Calculated properties

PBEsol gives ReRu4Co3 (space group Cmm2) (at 1.5 GPa) a volume of 12.3 Å^3/atom.

SCAN0 predicts that Rb3K3Cd6AsP5 (space group P31m) has a calculated E_gap of 1.61 eV.

PBEsol+D3(BJ) gives C28H14S2 (space group P-1) a hole conductivity effective mass (directional harmonic mean) of 2.676 mₑ.

r2SCAN+rVV10 predicts that InCuBi2O2S2 (space group P-4m2) has an electronic density of states near the Fermi level (within about 0.2 eV) of 0.229 states/eV per atom.

PBEsol gives In2CdTe2 (space group P21/m) a volume of 29.6 Å^3/atom.

LDA predicts that Sn3GeS4Se4 (space group P2/m) has a calculated E_gap of 0.46 eV.

r2SCAN+D3(BJ) gives Zr2SnSSe5 (space group Cm) (+0.8% biaxial strain in the (001) plane) a lattice constant a of 6.630 Å, a cell length b of 11.42 Å, a lattice parameter c of 6.173 Å, a calculated density of 5.172 g cm⁻³, a mean nearest-neighbour distance of 2.638 Å and a minimum first-shell coordination distance d_min of S of 2.537 Å.

TM predicts that Mn3Ge (space group Pm-3m) (-1.5% uniaxial strain along [001]) has an electronic density of states near the Fermi level (within about 0.2 eV) of 1.023 states/eV per atom, a Fermi velocity averaged over the Fermi surface of 2.074 10⁵ m/s, a spin polarisation in the vicinity of the Fermi level of 45.69 % and a largest atomic spin magnetic moment of 1.802 Bohr magnetons. When Mn3Ge (P63/mmc) is measured, the ordered moment is 2.5 μB (for Mn, roughly, at 100 K, by neutron diffraction, on a powder).

HSE06 predicts that Cu2Sn2PBi3 (space group C2) (remark: doubtful: it includes the strain energy of another functional's geometry) has a formation energy per atom of 0.09 eV/atom.

PBEsol predicts that nickel(II) orthosilicate spinel (-0.5% uniaxial strain along [111]) has a me* of 0.96 mₑ.

SevenNet-l3i5 (machine-learned potential) gives ScMnGe (space group P4/nmm) a bulk modulus B0 of 93 GPa.

SOGGA predicts that PtPd2NiGe4 (space group Pm) (+4.5% uniaxial strain along [001], other dimensions held) has a calculated E_gap of 0.00 eV.

rev-vdW-DF2 gives PtNb2S6 (space group C2/m) a formation energy per atom of -0.89 eV/atom.

PBEsol gives RuIrCuZn (space group F-43m) a calculated E_gap of 0.00 eV.

OFR2 gives MgMn2GeO6 (space group R3) a magnetic moment of 0.20 μB/atom.

HSE06+D3(BJ) predicts that InAl3Se4 (space group P63mc) (on the lattice of InAl3Te4) has a calculated direct band gap of 1.273 eV and a median photon energy hν for optical transitions of 5.378 eV.

HSEsol gives zirconium oxide (ZrO2) (space group P3121) (on the lattice of TiO2) a calculated direct band gap of 6.435 eV. Experiment gives unstrained ZrO2 (monoclinic, P21/c) a smallest direct gap of 5.3 eV (electron energy loss spectroscopy).

r2SCAN+D3(BJ) predicts that Cs2AuAs (space group Cmcm) (on the lattice of Cs2AuSb) has a hole conductivity effective mass (directional harmonic mean) of 1.126 mₑ.

rVV10 gives C14H9I (space group Pnma) (at 6 GPa) (remark: without LO-TO splitting) a highest optical phonon frequency at Γ of 3172 cm^-1.

PBEsol gives MgSc3O (space group Cmmm) a calculated E_gap of 0.00 eV.

PET-OMat-S (machine-learned potential) predicts that Zr4NbN5 (space group R-3m) has a formation energy per atom of -1.64 eV/atom.

PBEsol+DMFT predicts that Ta2Ni (space group I4/mmm) has a calculated E_gap of 0.00 eV. Experiment gives Ta2Ni (C16, I4/mcm) a band gap of 0 eV (a metal, no gap).

r²SCAN predicts that Fe2AlB2 MAB phase (+3.6% uniaxial strain along [100]) has a distance from B to its farthest first-shell neighbor of 1.770 Å and an average strain perpendicular to the loading direction of -0.839 %.

rVV10 predicts that Ni2PtAl3 (space group P3m1) (+1% biaxial strain in the (10-10) plane) has an electronic density of states near the Fermi level (within about 0.2 eV) of 0.537 states/eV per atom, a strain energy of 1.787 meV atom⁻¹ and a mean in-plane stress (negative in compression) of 2.136 GPa.

PBEsol predicts that Fe6Al2N (space group P4/mmm) has a spin polarisation in the vicinity of the Fermi level of -27.87 %, a largest atomic spin magnetic moment of 2.207 Bohr magnetons, a spin-orbit-induced magnetic anisotropy energy (positive for an easy axis) of -0.016 meV atom⁻¹, a magnetocrystalline anisotropy constant K (K > 0 for an easy axis) of -0.238 MJ/m³ and an orbital moment of the most magnetic element of 0.037 Bohr magnetons.

rev-vdW-DF2 gives SbH4Br (space group P4/nmm) a volume of 15.2 Å^3/atom.

SevenNet-l3i5 (machine-learned potential) predicts that Cu2AlInO4 (space group R-3m) has a volume of 12.2 Å^3/atom.

PBEsol gives Cd2Zn4SeTe5 (space group P3m1) a lattice constant a of 4.324 Å, a lattice parameter c of 21.34 Å, a calculated density of 5.784 g cm⁻³ and a mean nearest-neighbour distance of 2.620 Å.

mBEEF predicts that PbTiTeO6 (space group P-6c2) has a formation energy per atom of -2.01 eV/atom.

HSE06+D3 gives GaSCl (space group R3m) a calculated E_gap of 3.93 eV.

HSE06 gives Ba2V2O5 (space group P4/mmm) (remark: doubtful: it includes the strain energy of another functional's geometry) a formation energy per atom of -2.45 eV/atom.

r2SCAN+D3(BJ) gives C10H4Br2N4S4 (space group P21/c) (at 2 GPa) a lattice constant a of 10.88 Å, a cell length b of 6.118 Å, a lattice parameter c of 10.29 Å, a calculated density of 2.417 g cm⁻³, a mean nearest-neighbour distance of 1.346 Å and a minimum first-shell coordination distance d_min of H of 1.077 Å. In experiments on C10H4Br2N4S4 (P21/c), a = 11.234, b = 6.05, c = 11.38 Å (single crystal, 296 K, single-crystal X-ray diffraction, on the paper's own axes).